Calculated properties

Calculations on CsTmZnTe3 (space group #63) with PBE0 (remark: 4f levels left out) yield a calculated band gap of 2.80 eV.

With r²SCAN+rVV10, we obtain for Li2In2SiSe6 (space group #9) a cohesive energy of 3.58 eV per atom.

Calculations on NdVO4 (space group I41/amd) (on the r2SCAN structure) with DD-r²SCANH (remark: 4f levels left out) yield a calculated band gap of 5.63 eV. Experiment gives it an optical gap of 3.72 eV (zircon, single crystal, 298 K, direct, optical absorption).

Calculations on potassium blue bronze (K3Mo10O30) with revPBE+D3 yield a longitudinal speed of sound of 4.77 km/s, a transverse speed of sound of 2.85 km/s and a Debye temperature of 352 K. Experimentally, K0.30MoO3 (alloy, C2/m) has a Debye temperature of 320 K (calorimetric, low-temperature specific heat).

Calculations on Ti2CS (space group #194) with rev-vdW-DF2 yield a bulk modulus of 187 GPa. Measurements on it find a bulk modulus of 191 GPa (MAX phase).

Calculations on potassium ferrite (space group #61) with r²SCAN+D3 (remark: in its own antiferromagnetic order) yield a net moment of 0.00 μB/atom.

Calculations on sulvanite-type copper niobium selenide (single point on the r2SCAN geometry) with r²SCAN+DMFT at 600 K with a fixed double counting, paramagnetic yield a calculated band gap of 1.60 eV. In experiments on it, the band gap is 2.14 eV (powder, optical absorption).

Calculations on GaF3 (space group R-3c) (on the r2SCAN structure) with G₀W₀@r²SCAN, plus r²SCAN's shift by spin-orbit coupling yield a calculated band gap of 10.19 eV. As measured, GaF3 (R-3c) has a band gap of 9.8 eV.

Calculations on AgPd(IO3)3 (space group P-1) with hybrid DFT (HSE06) (remark: it relaxed far from the starting structure) yield an energy of formation of -0.21 eV/atom.

With BLYP, we obtain for Bi12SiO20 (space group I23) a bulk modulus of 38 GPa. In the lab, it shows a bulk modulus of 63 GPa (powder, synchrotron X-ray diffraction under pressure).

Calculations on perovskite rubidium manganese trifluoride with HSE06+D3 yield a spin moment of Mn of 4.26 μB.

With SCAN, we obtain for B1 sodium fluoride a calculated band gap of 7.38 eV. In the lab, it shows a band gap of 11.6 eV (NaCl structure).

With B3LYP, we obtain for matlockite-type SrClF (space group P4/nmm) a calculated band gap of 7.68 eV.

Calculations on Sm2Ti2O5S2 (space group I4/mmm) with r²SCANh yield a volume of 15.2 Å³/atom. Experiment gives it a volume of 15.22 Å³/atom (diffraction).

With DFT (PBEsol), we obtain for magnesite (magnesium carbonate) (space group #167) a calculated band gap of 5.02 eV.

Calculations on TmZn (space group #221) with DFT (r2SCAN) yield a volume of 21.3 Å³/atom. Experiment gives it a volume of 21.70 Å³/atom (diffraction).

Calculations on spinel zinc gallate (space group #227) with PBE+D3 yield an electronic permittivity of 4.24. In experiments on ZnGa2O4 (Fd-3m), the electronic permittivity is 3.78 (single crystal, infrared ellipsometry).

With DFT (PBEsol), we obtain for Cs2SnP2Se6 (space group #14) an energy of formation of -0.60 eV/atom.

With rev-vdW-DF2, we obtain for W5B21 (space group #176) an energy of formation of -0.22 eV/atom.

With DFT (PBEsol), we obtain for body-centered cubic tantalum metal an elastic constant C33 of 286 GPa, an elastic constant C44 of 77.1 GPa and an elastic constant C66 of 77.1 GPa. Experiment gives it a C44 of 82.5 GPa (at 25 °C, by ultrasonic pulse superposition, on a single crystal).

With BEEF-vdW, we obtain for Ni4B3 (space group Pnma) a volume of 8.5 Å³/atom. Measurements on Ni4B3 (Pnma) find a volume of 8.36 Å³/atom (diffraction).

With PBE+D3, we obtain for sodium peroxide (space group #189) a volume of 12.2 Å³/atom. Experimentally, it has a volume of 12.48 Å³/atom (diffraction).

With optB88-vdW, we obtain for ceria (CeO2) (space group Fm-3m) a bulk modulus of 178 GPa. Experimentally, it has a bulk modulus of 195 GPa (cubic fluorite, single crystal, high-pressure single-crystal XRD).

Calculations on NaMgF3 (space group Pnma) with r²SCAN+D4 yield a lattice constant a of 5.473 Å, a lattice constant b of 7.607 Å and a lattice constant c of 5.308 Å. In the lab, it shows a = 5.487, b = 7.666, c = 5.361 Å (diffraction, on the paper's own axes).